LDA run on SnPb3S3Se (space group R3m) (remark: without LO-TO splitting) finished: highest zone-center phonon frequency = 231 cm-1
r²SCAN run on V2Ni4Al3Ga3 (space group I4/mmm) (remark: without LO-TO splitting) finished: highest zone-center phonon frequency = 343 cm-1
PET-OMAD-S (machine-learned potential) run on Os4Si3Ge (space group R3), at the lattice parameters of V4Si3Ge (remark: without LO-TO splitting) finished: highest zone-center phonon frequency = 468 cm-1
r²SCAN+D4 run on Ca2SF2 (space group P-3m1) (remark: without LO-TO splitting) finished: highest zone-center phonon frequency = 333 cm-1
HSE run on Hf-Ir compound Hf2Ir (space group I4/mcm) (remark: without LO-TO splitting) finished: highest zone-center phonon frequency = 196 cm-1
r²SCAN run on TiCoGe (titanium cobalt germanide) (space group P63/mmc) (remark: doubtful: a missing or small moment may come from starting with too little spin, or none; without LO-TO splitting) finished: highest zone-center phonon frequency = 353 cm-1
PET-OMat-S+D3(BJ) (machine-learned potential) run on AlGaS2 (aluminum gallium sulfide) (space group Cm) (remark: without LO-TO splitting) finished: highest zone-center phonon frequency = 468 cm-1
HSE run on Y-Pd-Al-Ga compound Y2Pd4AlGa3 (space group Amm2) (remark: without LO-TO splitting) finished: highest zone-center phonon frequency = 323 cm-1
CHGNet 0.3.0 (machine-learned potential) run on Sn5GeSi3C3 (space group Cm) (remark: without LO-TO splitting) finished: highest zone-center phonon frequency = 549 cm-1
r²SCAN run on In3AlP2As2 (space group C2) (remark: without LO-TO splitting) finished: highest zone-center phonon frequency = 408 cm-1
r²SCAN run on Fr2MnI2Cl4 (space group I4/mmm), (001)-plane biaxial strain: -1% (remark: without LO-TO splitting) finished: highest zone-center phonon frequency = 341 cm-1
GGA-PBEsol run on Ba-Li-Sn compound BaLiSn (space group P63/mmc) (remark: without LO-TO splitting) finished: highest zone-center phonon frequency = 290 cm-1
HSE run on Sc-Co-Ga compound Sc2Co3Ga (space group R-3m), +1% [1-100] uniaxial strain, lateral dimensions fixed (remark: without LO-TO splitting) finished: highest zone-center phonon frequency = 359 cm-1
SevenNet-0+D3(BJ) (machine-learned potential) run on In2AlP2As (space group Cm), at 2 gigapascals (remark: without LO-TO splitting) finished: highest zone-center phonon frequency = 404 cm-1
GGA-PBEsol run on BeCuGaTe3 (beryllium copper gallium telluride) (space group Cm) (remark: without LO-TO splitting) finished: highest zone-center phonon frequency = 467 cm-1
r²SCAN run on Y2GeO5 (space group Cmc21), -1% biaxial strain in the (001) plane (remark: without LO-TO splitting) finished: highest zone-center phonon frequency = 853 cm-1
r²SCAN run on NiB (nickel boride) (space group Cmcm), -1.5% strain applied along the [010] axis (remark: without LO-TO splitting) finished: highest zone-center phonon frequency = 801 cm-1
rVV10 run on In3Te4 (indium telluride) (space group R-3m), +1.5% [1-100] uniaxial strain, lateral dimensions fixed (remark: without LO-TO splitting) finished: highest zone-center phonon frequency = 136 cm-1
r²SCAN run on TiV2Si2C5 (space group P3m1) (remark: without LO-TO splitting) finished: highest zone-center phonon frequency = 807 cm-1
PET-OMat-S (machine-learned potential) run on In4GaAsBi4 (space group Imm2) (remark: without LO-TO splitting) finished: highest zone-center phonon frequency = 173 cm-1
r²SCAN run on chalcostibite CuSbS2, -2.4% [010] uniaxial strain, lateral dimensions fixed (remark: without LO-TO splitting) finished: highest zone-center phonon frequency = 352 cm-1; vs experiment: CuSbS2 (orthorhombic chalcostibite, Pnma): highest zone-centre phonon = 332 cm⁻¹ (film, Raman spectroscopy)
r²SCAN run on In3IrAu2 (space group P4/mmm), on the lattice of Mg3IrAu2 (remark: without LO-TO splitting) finished: highest zone-center phonon frequency = 197 cm-1
GGA-PBEsol run on Hf-Ta-In compound HfTaIn4 (space group P4/mmm) (remark: without LO-TO splitting) finished: highest zone-center phonon frequency = 170 cm-1
SevenNet-0 (machine-learned potential) run on K3VS2Se2 (space group Cmm2) (remark: without LO-TO splitting) finished: highest zone-center phonon frequency = 428 cm-1